Computed values

Experimentally, unstrained MgSiO3 (Pbca) has a volume of 10.41 Å³/atom (diffraction). rigid-ion Morse (force field) predicts that HT-clinoenstatite magnesium metasilicate (-0.75% (001) biaxial strain) has a mean atomic volume of 10.9 A^3/atom.

PET-OMAD-S (machine-learned potential) gives ordered K0.5Rb0.5Au (space group Fm-3m) a mean atomic volume of 31.0 A^3/atom.

LDA gives ordered W0.5Mo0.5SeTe (space group P-6m2) (+2.4% (0001) biaxial strain) a mean atomic volume of 22.2 A^3/atom.

Experimentally, unstrained OsSi (P213) has a volume of 13.22 Å³/atom (diffraction). MACE-MPA-0 (machine-learned potential) predicts that B20 osmium monosilicide (-2% (111) biaxial strain) has a mean atomic volume of 13.0 A^3/atom.

Measurements on NiF2 (P42/mnm) find a volume of 11.12 Å³/atom (diffraction). PBEsol gives rutile-type nickel difluoride a mean atomic volume of 10.9 A^3/atom.

EAM (force field) gives Al2CoNi (space group Cmcm) a mean atomic volume of 13.2 A^3/atom.

PBE+D3(BJ) gives MoNbSe8W2 (space group Imm2) (under 3 GPa pressure) a mean atomic volume of 19.1 A^3/atom.

SevenNet-0 (machine-learned potential) predicts that Ba4HfO8Sn (space group C2/m) has a mean atomic volume of 17.1 A^3/atom.

PBE gives ordered Hf0.5Ti0.5N (space group P4/mmm) a mean atomic volume of 10.7 A^3/atom.

MACE-MPA-0 (machine-learned potential) gives CdGeH2O4 (space group Pm) (-1% (001) biaxial strain) a mean atomic volume of 9.3 A^3/atom.

Experiment gives unstrained PbZrO3 (Amm2) a volume of 14.36 Å³/atom (diffraction). MACE-MPA-0 (machine-learned potential) predicts that lead zirconium oxide (PbZrO3) (space group Amm2) (+1% (001) biaxial strain) has a mean atomic volume of 15.4 A^3/atom.

r2SCAN+D3(BJ) gives BrCa2ClH2 (space group P4mm) (-3% (001) biaxial strain) a mean atomic volume of 17.6 A^3/atom.

vdW-DF-cx gives Mo3S7TaTe (space group Cm) (-1.5% (100) biaxial strain) a mean atomic volume of 18.5 A^3/atom.

PBEsol gives Ga3Al2P4As (space group Cm) (+1% uniaxial strain along [001]) a mean atomic volume of 20.9 A^3/atom.

rev-vdW-DF2 predicts that CHfNNb (space group P4/mmm) has a mean atomic volume of 11.5 A^3/atom.

PBEsol predicts that BaO6PbZr2 (space group P4/mmm) (under 5 GPa pressure) has a mean atomic volume of 14.1 A^3/atom.

PBE predicts that HgZn3Se2Te2 (space group P3m1) (+3% biaxial strain in the (0001) plane) has a mean atomic volume of 29.4 A^3/atom.

PBEsol gives SnZnTe2 (space group Cm) a mean atomic volume of 27.5 A^3/atom.

GFN1-xTB (tight binding) gives GeSi7 (space group Pm) a mean atomic volume of 22.2 A^3/atom.

Experiment gives SrTiO3 (Pm-3m) at ambient pressure a volume of 11.91 Å³/atom (diffraction). PBEsol gives cubic strontium titanium oxide (space group Pm-3m) (under 3 GPa pressure) a mean atomic volume of 11.6 A^3/atom.

PET-OMAD-S (machine-learned potential) gives CoSe4V2 (space group C2/m) (+1% axial strain in the [100] direction) a mean atomic volume of 16.1 A^3/atom.

PBEsol gives CoHfNiSi2 (space group I-4m2) (-0.8% (001) biaxial strain) a mean atomic volume of 13.0 A^3/atom.

When RbBr (Fm-3m) is measured, the volume is 40.65 Å³/atom (diffraction). MACE-MPA-0 (machine-learned potential) gives rubidium bromide (RbBr) (space group Pm-3m) a mean atomic volume of 36.7 A^3/atom.

MACE-MPA-0+D3(BJ) (machine-learned potential) predicts that ordered Mg0.25Cd0.5Zn0.25S (space group P3m1) has a mean atomic volume of 23.1 A^3/atom.

PET-OMat-S (machine-learned potential) predicts that MgPbSeTe (space group R3m) has a mean atomic volume of 28.2 A^3/atom.

PBE predicts that CoNi6Tl14Zr9 (space group Fm-3m) has a mean atomic volume of 21.0 A^3/atom.

LDA gives NbW3Se8 (space group Pmm2) (-3% biaxial strain in the (010) plane) a mean atomic volume of 18.9 A^3/atom.

SevenNet-0 (machine-learned potential) predicts that ordered Ge0.625Si0.375 (space group P3m1) (+0.8% axial strain in the [1-100] direction) has a mean atomic volume of 22.4 A^3/atom.

Measurements on Bi2BrLuO4 (P4/mmm) find a volume of 16.82 Å³/atom (diffraction). PBE gives Bi2BrLuO4 (space group P4/mmm) a mean atomic volume of 17.5 A^3/atom.

MACE-MPA-0+D3(BJ) (machine-learned potential) predicts that Si2CN4 (space group Aea2) (-1.2% biaxial strain in the (001) plane) has a mean atomic volume of 13.2 A^3/atom.

PET-OMat-S (machine-learned potential) predicts that CdFeOS (space group R3m) (-1.5% axial strain in the [0001] direction) (remark: doubtful: it relaxed to a cell whose proportions differ from the given one's by over 8%) has a mean atomic volume of 15.2 A^3/atom.

In experiments on TaB2 (P6/mmm), the volume is 8.98 Å³/atom (diffraction). LDA gives hexagonal tantalum diboride a mean atomic volume of 8.8 A^3/atom.